Ba3Sc2O5Cl2 [I4/mmm]
functional: HSE06
calculated VBM–CBM gap: 5.20 eV

Cs2HBr [Pmma]
functional: r2SCAN+rVV10
enthalpy of formation: -1.15 eV/atom

PbSb2O6-type CaSb2O6 [P-31m]
functional: r2SCAN+rVV10
crystal density: 5.30 g cm⁻³
E_coh: 4.90 eV/atom

LiVMoCl6 [P312]
functional: r2SCAN+U+rVV10
net magnetic moment μ: 0.00 μB per atom

Na3VO3S [R3c]
functional: r2SCAN
cell volume per atom: 15.9 Å³/atom

As2SeS2 [Cm]
functional: r2SCAN
enthalpy of formation: -0.14 eV/atom

MnTcBr6 (manganese technetium bromide) [R-3]
functional: r2SCAN+U
enthalpy of formation: -0.79 eV/atom

Ra3FeIrO7 (radium iron iridium oxide) [I4mm]
functional: r2SCAN+U
cell volume per atom: 15.6 Å³/atom

LiFe5O8 [F-43m]
functional: r2SCAN+U
net magnetic moment μ: 1.07 μB per atom
measured: Li0.5Fe2.5O4 (alloy, spinel): saturation moment per atom = 0.357 μB

MnCuSb [P4/nmm]
functional: PBE
crystal density: 7.57 g cm⁻³
E_compound − E_competing phases: 114 meV atom⁻¹
E_coh: 3.26 eV/atom
DOS at EF: 0.34 per eV per atom

LiMnPO4·3H2O [P3]
functional: r2SCAN+U+rVV10
cell volume per atom: 8.0 Å³/atom

YWO4Cl [C2/m]
functional: r2SCAN
cell volume per atom: 17.4 Å³/atom

Bi2GaAlO6 [Cm]
functional: r2SCAN+rVV10
net magnetic moment μ: 0.00 μB per atom

KLi4Br5 [R-3m]
functional: r2SCAN+rVV10
crystal density: 3.41 g cm⁻³
E_compound − E_competing phases: 30 meV atom⁻¹
E_coh: 3.24 eV/atom

NbIrSi (niobium iridium silicide) [Pnma]
functional: PBE
cell volume per atom: 15.0 Å³/atom
measured: volume = 14.76 Å³/atom (diffraction)

Co2TeO6 [P42/mnm]
functional: r2SCAN+rVV10
enthalpy of formation: -1.26 eV/atom

Li2Mn3SbO8 [C2/m]
functional: r2SCAN+U
net magnetic moment μ: 0.29 μB per atom

AgHgOBr [P21/c]
functional: r2SCAN+rVV10
calculated VBM–CBM gap: 1.02 eV

ramsdellite MnO2 [Pnma]
functional: r2SCAN
cell volume per atom: 9.9 Å³/atom
measured: volume = 9.96 Å³/atom (diffraction)

intermetallic NaMnBi [P4/nmm]
functional: r2SCAN
largest site-resolved magnetic moment: 4.27 Bohr magnetons
μ0M: 0.00 T
lowest energy among non-FM spin configurations, referenced to FM: -282 meV per magnetic atom
measured: ordered moment = 4.5 μB (for Mn, give or take 0.1, at 16 K, by neutron diffraction)

CaCdCr4Te8 [F-43m]
functional: r2SCAN fit to orders, mean field
mean-field Curie temperature from energy mapping: 426 K

Ca5Pd9Tl2B2 (calcium palladium thallium boride) [P-6m2]
functional: r2SCAN
net magnetic moment μ: 0.00 μB per atom

Li4ZnO3 [Cm]
functional: r2SCANh
calculated VBM–CBM gap: 4.50 eV

Ra2BiO4 (radium bismuth oxide) [I4/mmm]
functional: r2SCAN
cell volume per atom: 19.3 Å³/atom

La4Ni4O11 (lanthanum nickel oxide) [C2/c]
functional: r2SCAN+U
net magnetic moment μ: 0.21 μB per atom

BaMg2F6 (barium magnesium fluoride) [P63/mcm]
functional: r2SCAN
enthalpy of formation: -3.94 eV/atom

Ba2Hf3O8 (barium hafnium oxide) [Cmmm]
functional: the Bethe-Salpeter equation (on r2SCAN's bands)
Eb^BSE (lowest singlet exciton): 0.523 eV
energy difference ΔE between the first non-dark singlet state and the lowest singlet state: 29 meV
singlet–triplet energy gap ΔEST: 13.5 meV

CsBa2CrTe5 [Amm2]
functional: r2SCAN+rVV10
calculated VBM–CBM gap: 0.00 eV

Tm2OsIr3B4 (thulium osmium iridium boride) [C2]
functional: PBE
cell volume per atom: 14.6 Å³/atom

sodium manganese trichloride [R3c]
functional: r2SCAN+U+rVV10
largest site-resolved magnetic moment: 4.47 Bohr magnetons
μ0M: 0.00 T
lowest energy among non-FM spin configurations, referenced to FM: -28 meV per magnetic atom

CaO4H4(O2) [C2/m]
functional: r2SCAN
crystal density: 1.91 g cm⁻³
E_compound − E_competing phases: 278 meV atom⁻¹
E_coh: 3.52 eV/atom
measured: CaO4H4(O2) (α, monoclinic): density = 2.553 g/cm³ (X-ray density)

intermetallic EuNi2 [Fd-3m]
functional: r2SCAN
rigidity modulus: 41 GPa
modulus of elasticity in tension: 109 GPa